Computed values

We ran PBEsol on Mg₂Sc₂Co [I4/mmm, no. 139] (P = 2 GPa) (remark: doubtful: the k-mesh, or the interpolation on it, may be too coarse) and found that its magnetic moment per atom is 0.11 μ_B/atom. We ran r2SCAN on ZrRhGa [P6₃/mmc, no. 194] and found that its formation energy is -0.83 eV atom⁻¹. We ran r2SCAN on MgAg2SnSe4 [I-4] and found that its harmonic mean of the directional hole effective masses is 0.313 m_0. When LiAlO₂ [P6₃/mmc, no. 194] (P = 8 GPa) is calculated with HSE06, the calculated Eg^dir is 5.955 eV and the harmonic mean of the directional hole effective masses is 1.210 m_0. We ran PBEsol on InGa4Al2As7 [R3m] and found that its calculated bandgap energy is 0.26 eV. We ran MACE-MPA-0 (machine-learned potential) on TiRhCu₂ [I4/mmm, no. 139] and found that its formation energy is -0.38 eV atom⁻¹. We ran r2SCAN on BeHgPbSe4 [I-4] and found that its electron effective mass m* is 0.07 m_0. When CrSi [P2₁/c, no. 14] is calculated with PBEsol, the average DOS within approximately ±0.2 eV of the Fermi level is 0.697 states/eV per atom. When TiSnSe4O12 [P-1] is calculated with MACE-MPA-0 (machine-learned potential) (remark: without LO-TO splitting), the highest-frequency Γ mode without LO–TO splitting is 816 cm⁻¹. When Zn₇Se₆Te [R3m, no. 160] is calculated with PBEsol, the electron effective mass m* is 0.08 m_0. We ran SevenNet-l3i5 (machine-learned potential) on Mg₂OsGa₃ [R3̄m, no. 166] and found that its C44 is 40.22 GPa, its highest zone-center phonon frequency of the computed cell is 302.1 cm⁻¹, its νH is 0.378, its longitudinal sound speed in the polycrystalline material is 4.490 km s⁻¹, its aggregate shear-wave velocity VS is 1.990 km s⁻¹ and its Debye characteristic temperature from elastic data is 261.1 K. We ran MACE-MPA-0 (machine-learned potential) on BaMgAg₂Au₃ [C2, no. 5] and found that its minimum optical phonon frequency ω_min at the Γ point (imaginary modes negative) is 39.53 cm⁻¹. When Sr₂MnWO₆ [P2₁/c, no. 14] is calculated with PBEsol (remark: not the ground state), the a-axis lattice constant is 5.624 Å, the lattice parameter b is 5.646 Å, the unit-cell edge length c is 9.717 Å, the ρ_calc is 6.724 g/cm³, the mean NN distance is 2.059 Å and the β angle of the conventional unit cell is 125.3 deg. When Sr2MnWO6 (P21/c) is measured, a = 5.68, b = 5.672 Å (295 K, neutron powder diffraction, on the paper's own axes). When Sr2MnWO6 (cubic, (NH4)3FeF6 type, Fm-3m) is measured, the density is 6.59 g/cm³ (calculated from lattice constant). When PuGa [I4/mmm, no. 139] (uniaxially strained by +2.25% along [110], zero transverse strain) is calculated with LDA (remark: doubtful: it relaxed to a cell whose proportions differ from the given one's by over 8%), the magnetic moment per atom is 2.53 μ_B/atom. We ran TPSS on NbPd9Au2 [I4/mmm] and found that its average DOS within approximately ±0.4 eV of the Fermi level is 0.912 states/eV per atom. When Ti2VCr2N5 [R3m] is calculated with PBEsol (remark: doubtful), the average DOS within approximately ±0.2 eV of the Fermi level is 0.447 states/eV per atom.